When rocksalt titanium carbide (at p = 5 GPa) is calculated with rSCAN, the volume is 9.9 Å³ per atom. When TiC (Fm-3m) at ambient pressure is measured, the volume is 10.13 Å³/atom (diffraction). We ran DFT-PBE on Al3Pt (P2/m) and found that its volume is 16.8 Å³ per atom. We ran EAM (force field) on AgAu (Imma) and found that its volume is 16.7 Å³ per atom. We ran optB88-vdW on PtW (P4/mmm) and found that its volume is 15.6 Å³ per atom. When rocksalt titanium nitride (Fm-3m) (under uniaxial strain of +1.5% in the [111] direction) is calculated with DFT-PBE, the volume is 9.7 Å³ per atom. Experimentally, unstrained TiN (Fm-3m) has a volume of 9.51 Å³/atom (diffraction). We ran DFT (r2SCAN) on Ag8S (Immm) (Imm2 starting structure) and found that its volume is 19.4 Å³ per atom. We ran GFN1-xTB (tight binding) on ReMo2WS8 (Cm) (under uniaxial strain of -1.5% in the [010] direction) (remark: doubtful: it relaxed to a cell whose proportions differ from the given one's by over 8%) and found that its volume is 17.3 Å³ per atom. When Cs2SnPbCl3Br3 (Pm) (at 1.5 GPa) is calculated with DFT (LDA), the volume is 32.0 Å³ per atom. We ran DFT-PBEsol on ordered SnS0.5Te0.5 (Pmmn) and found that its volume is 27.4 Å³ per atom. When PdLi (P-6m2) is calculated with DFT-PBEsol, the volume is 13.5 Å³ per atom. As measured, it has a volume of 13.85 Å³/atom (diffraction). We ran PBE+D3(BJ) on ordered W0.5Mo0.5STe (Pm) and found that its volume is 21.9 Å³ per atom. When Ti3C2 MXene (P63/mmc) (at 4 GPa) is calculated with GFN1-xTB (tight binding), the volume is 12.0 Å³ per atom.